Calculations on the (110) facet of tetragonal CoNiCu₃Al₅ [P4mm] (d_slab = 6.2 Å) with HSEsol yield a highest spin magnetic moment among all atomic sites of 1.649 Bohr magnetons.

Calculations on the (001) facet of monoclinic FeNb₂O₆ [C2/m] (d_slab = 6.0 Å) with HSE06 hybrid DFT yield a highest spin magnetic moment among all atomic sites of 3.522 Bohr magnetons.

Calculations on hexagonal Ni₂Mo₃O₈ [P6₃mc] with DFT-LDA yield a highest spin magnetic moment among all atomic sites of 1.459 Bohr magnetons. When it is measured, the ordered moment is 1.47 μB (hexagonal, polar honeycomb M2Mo3O8 type, single crystal, for Ni, 2 K, single-crystal neutron diffraction).

With r2SCAN meta-GGA, we obtain for rhombohedral CuCrS₂ [R3m] a highest spin magnetic moment among all atomic sites of 2.998 Bohr magnetons. In experiments on it, the ordered moment is 2.37 μB (for Cr, by neutron diffraction).

With DD-r2SCANH, we obtain for Re_Zr (4-fold site) in tetragonal Zr₃GeO₈ [I-42m] (16.7% Re-doped) (remark: doubtful: differences from other cells or methods may come from unequal k-meshes, smearings or other settings) a highest spin magnetic moment among all atomic sites of 1.743 Bohr magnetons.

With DFT-LDA, we obtain for Ca3CoMnO6 [R-3c] a highest spin magnetic moment among all atomic sites of 2.551 Bohr magnetons.

With DFT (PBEsol), we obtain for triclinic Mg₂CuAs₂O₈ [P-1] a highest spin magnetic moment among all atomic sites of 0.624 Bohr magnetons.

Calculations on the (010) facet of monoclinic FeBi₂HfO₆ [P2₁/c] (d_slab = 12.0 Å) with DFT (PBEsol) yield a highest spin magnetic moment among all atomic sites of 3.380 Bohr magnetons.

With rMS-RPBEl, we obtain for CsCrTe2 [C2/m] a highest spin magnetic moment among all atomic sites of 3.323 Bohr magnetons.

With mBEEF, we obtain for ZrNbFe3Co [R3m] (remark: not the ground state; doubtful) a highest spin magnetic moment among all atomic sites of 1.915 Bohr magnetons.

Calculations on the (111) facet of cubic Pu₃Ga [Pm-3m] (d_slab = 10.3 Å) with DFT-LDA (remark: not the ground state; doubtful: differences from other cells or methods may come from unequal k-meshes, smearings or other settings) yield a highest spin magnetic moment among all atomic sites of 4.916 Bohr magnetons.

With LDA+SOC, we obtain for NbMoCo4 [P-3m1] (remark: doubtful) a highest spin magnetic moment among all atomic sites of 0.006 Bohr magnetons.

With r2SCAN meta-GGA, we obtain for neutral Nbᵢ in trigonal Ba₃MgTaNbO₉ [P3m1] (30-site supercell) (remark: doubtful) a highest spin magnetic moment among all atomic sites of 1.269 Bohr magnetons.

Calculations on the (110) facet of tetragonal Mn₂Au₃Al [P4mm] (d_slab = 4.8 Å) with DFT (PBEsol) yield a highest spin magnetic moment among all atomic sites of 4.058 Bohr magnetons.

Calculations on rhombohedral CaCrF₆ [R-3] with N12 yield a highest spin magnetic moment among all atomic sites of 1.828 Bohr magnetons.

With DFT (PBEsol), we obtain for the (001) facet of monoclinic Na₃HoCl₆ [P2₁/c] (d_slab = 10.1 Å) (remark: doubtful: the cells may be in different spin or electronic states, so their differences needn't come from the stated change) a highest spin magnetic moment among all atomic sites of 3.845 Bohr magnetons.

With HSE12s, we obtain for the (110) facet of cubic Cs₂LiFeCl₆ [Fm-3m] (d_slab = 10.6 Å) (remark: not the ground state) a highest spin magnetic moment among all atomic sites of 4.226 Bohr magnetons.

Calculations on monoclinic KV₂Br₂Cl₄ [C2] with HSE06 hybrid DFT yield a highest spin magnetic moment among all atomic sites of 2.627 Bohr magnetons.

With HSE06 hybrid DFT, we obtain for tetragonal RbKTlFeO₄ [I-4] (remark: not the ground state) a highest spin magnetic moment among all atomic sites of 4.079 Bohr magnetons and an excess enthalpy over a mechanical mixture of I-4 K₂TlFeO₄ and I-4 Rb₂TlFeO₄ of 8.120 meV atom⁻¹.

With r2SCAN meta-GGA, we obtain for orthorhombic NiF₂ [Cmmm] a highest spin magnetic moment among all atomic sites of 1.739 Bohr magnetons. Experimentally, NiF2 (rutile, P42/mnm) has an ordered moment of 2 μB (for Ni).

Calculations on a (100) film of Na3CrO4 (about 10 Å thick (on the ordered crystal's own axes), with S for the outermost O) with MS-B86bl yield a highest spin magnetic moment among all atomic sites of 1.071 Bohr magnetons.

With r2SCAN meta-GGA, we obtain for rhombohedral Sr₃InCrO₆ [R-3c] (remark: not the ground state) a highest spin magnetic moment among all atomic sites of 2.545 Bohr magnetons.

With HSE06 hybrid DFT, we obtain for monoclinic VSn₂PtS₇Te [Cm] a highest spin magnetic moment among all atomic sites of 1.836 Bohr magnetons.

Calculations on orthorhombic HfVSn₂O₈ [Immm] with PBEsol+U yield a highest spin magnetic moment among all atomic sites of 1.022 Bohr magnetons and an excess enthalpy over a mechanical mixture of Cmmm VSnO₄ and Cmmm HfSnO₄ of 20.26 meV atom⁻¹.

Calculations on trigonal SrCuO₆I [P312] with r2SCAN meta-GGA yield a highest spin magnetic moment among all atomic sites of 1.018 Bohr magnetons.

Calculations on monoclinic Hf₂VSnS₈ [P2/m] with HSE06+D3(BJ) yield a highest spin magnetic moment among all atomic sites of 1.084 Bohr magnetons.

Calculations on LiFeSnPbO6 [R3] with HSE06 hybrid DFT (remark: doubtful: the run may have ended in a false, metastable or unconverged electronic or spin state) yield a highest spin magnetic moment among all atomic sites of 1.811 Bohr magnetons.

Calculations on rhombohedral NiSnO₃ [R3c] with PBEsol+SOC yield a highest spin magnetic moment among all atomic sites of 1.419 Bohr magnetons and a largest absolute orbital contribution to an atom's magnetic moment of 0.131 Bohr magnetons.

With r2SCAN meta-GGA, we obtain for monoclinic LaMnF₅ [C2/c] (remark: not the ground state) a highest spin magnetic moment among all atomic sites of 4.381 Bohr magnetons.

Calculations on neutral Cuᵢ in tetragonal Ba₂CuAuO₄ [P4/mmm] (32-site supercell) with HSE12s yield a highest spin magnetic moment among all atomic sites of 0.754 Bohr magnetons.

Calculations on HgCrF6 [R-3] with r2SCAN+rVV10 yield a highest spin magnetic moment among all atomic sites of 1.718 Bohr magnetons.

With r2SCAN meta-GGA, we obtain for triclinic CuWO₄ (remark: not the ground state) a highest spin magnetic moment among all atomic sites of 0.705 Bohr magnetons. Measurements on CuWO4 (P-1) find an ordered moment of 0.67 μB (for Cu).